r2SCAN run on GaScO3 (R3c, rhombohedral) finished: elastic constant C44 = 79.95 GPa, Poisson's ratio (Hill average) = 0.312, longitudinal speed of sound in a polycrystal = 7.782 km/s, transverse speed of sound in a polycrystal = 4.068 km/s, elastic Debye temperature = 615.1 K
PBEsol run on NaO (P-6m2) finished: elastic constant C44 = 12.66 GPa, Poisson's ratio (Hill average) = 0.299, longitudinal speed of sound in a polycrystal = 5.505 km/s, transverse speed of sound in a polycrystal = 2.947 km/s, elastic Debye temperature = 419.1 K
MACE-MPA-0 (machine-learned potential) run on Rb2KTa3O9 (P3m1) finished: elastic constant C44 = 34.52 GPa, highest zone-centre vibration of the computed cell = 851.0 cm⁻¹, Poisson's ratio (Hill average) = 0.321, longitudinal speed of sound in a polycrystal = 4.650 km/s, transverse speed of sound in a polycrystal = 2.389 km/s, elastic Debye temperature = 334.3 K
PET-OMAD-S (machine-learned potential) run on MgY2S3 (P-3m1) finished: elastic constant C44 = 64.25 GPa, Poisson's ratio (Hill average) = 0.286, longitudinal speed of sound in a polycrystal = 5.867 km/s, transverse speed of sound in a polycrystal = 3.210 km/s, elastic Debye temperature = 396.1 K
MACE-MPA-0 (machine-learned potential) run on Y4ScCu5 (P4/mmm, tetragonal) finished: elastic constant C44 = 41.70 GPa, Poisson's ratio (Hill average) = 0.284, longitudinal speed of sound in a polycrystal = 4.595 km/s, transverse speed of sound in a polycrystal = 2.524 km/s, elastic Debye temperature = 305.9 K
PET-OMat-S (machine-learned potential) run on Hf2Au3 (I4/mmm, tetragonal) finished: elastic constant C44 = 52.73 GPa, Poisson's ratio (Hill average) = 0.403
PBEsol run on CsBiSTe (R3m, rhombohedral) finished: elastic constant C44 = 20.36 GPa, Poisson's ratio (Hill average) = 0.275, longitudinal speed of sound in a polycrystal = 3.031 km/s, transverse speed of sound in a polycrystal = 1.690 km/s, elastic Debye temperature = 172.4 K
MEAM (force field) run on MnFe7 (I4/mmm) finished: elastic constant C44 = 115.7 GPa, Poisson's ratio (Hill average) = 0.283, longitudinal speed of sound in a polycrystal = 5.927 km/s, transverse speed of sound in a polycrystal = 3.259 km/s, elastic Debye temperature = 475.4 K
PET-OMat-S (machine-learned potential) run on CoPtNi2Al4 (P4mm, tetragonal) finished: elastic constant C44 = 106.2 GPa, Poisson's ratio (Hill average) = 0.335, longitudinal speed of sound in a polycrystal = 5.622 km/s, transverse speed of sound in a polycrystal = 2.801 km/s, elastic Debye temperature = 402.2 K
PET-OMat-S (machine-learned potential) run on MnFe2Pd4Ni5 (P4/mmm, tetragonal) finished: elastic constant C44 = 116.1 GPa, Poisson's ratio (Hill average) = 0.100
SevenNet-l3i5 (machine-learned potential) run on SrOs2O6 (P-31m, trigonal) finished: elastic constant C44 = 26.20 GPa, Poisson's ratio (Hill average) = 0.341, longitudinal speed of sound in a polycrystal = 4.085 km/s, transverse speed of sound in a polycrystal = 2.004 km/s, elastic Debye temperature = 275.5 K
SevenNet-l3i5 (machine-learned potential) run on ZrTa2Fe3 (P4/mmm, tetragonal) finished: elastic constant C44 = 15.80 GPa, Poisson's ratio (Hill average) = 0.425, longitudinal speed of sound in a polycrystal = 4.322 km/s, transverse speed of sound in a polycrystal = 1.561 km/s, elastic Debye temperature = 214.4 K
SevenNet-l3i5 (machine-learned potential) run on La2ScZn (P4mm, tetragonal) finished: elastic constant C44 = 10.17 GPa, Poisson's ratio (Hill average) = 0.344, longitudinal speed of sound in a polycrystal = 3.110 km/s, transverse speed of sound in a polycrystal = 1.518 km/s, elastic Debye temperature = 166.3 K
MACE-MPA-0+D3(BJ) (machine-learned potential) run on ZrSiO4 (I41/amd) finished: elastic constant C44 = 92.15 GPa, Poisson's ratio (Hill average) = 0.305, longitudinal speed of sound in a polycrystal = 8.589 km/s, transverse speed of sound in a polycrystal = 4.552 km/s, elastic Debye temperature = 677.4 K; vs experimental value: C44 113.6 GPa (zircon, single crystal, set iii of three), Poisson's ratio 0.25 (zircon, 298 K), longitudinal speed of sound 8.935 km/s (zircon, single crystal, 298 K, Hill average from single-crystal elastic constants, ultrasonic pulse), transverse speed of sound 4.828 km/s (zircon, single crystal, 298 K, Hill average from single-crystal elastic constants, ultrasonic pulse), Debye temperature 718 K (single crystal, from elastic constants, mean sound speed from measured single-crystal elastic constants)
PET-MAD-S 1.6 (machine-learned potential) run on CdZn4S4Se (I-4m2, tetragonal) finished: elastic constant C44 = 37.22 GPa, Poisson's ratio (Hill average) = 0.321, longitudinal speed of sound in a polycrystal = 4.827 km/s, transverse speed of sound in a polycrystal = 2.480 km/s, elastic Debye temperature = 298.4 K
PET-MAD-S 1.6 (machine-learned potential) run on CsNaPo (P4/nmm, tetragonal) finished: elastic constant C44 = 6.07 GPa, Poisson's ratio (Hill average) = 0.279, longitudinal speed of sound in a polycrystal = 2.157 km/s, transverse speed of sound in a polycrystal = 1.195 km/s, elastic Debye temperature = 113.5 K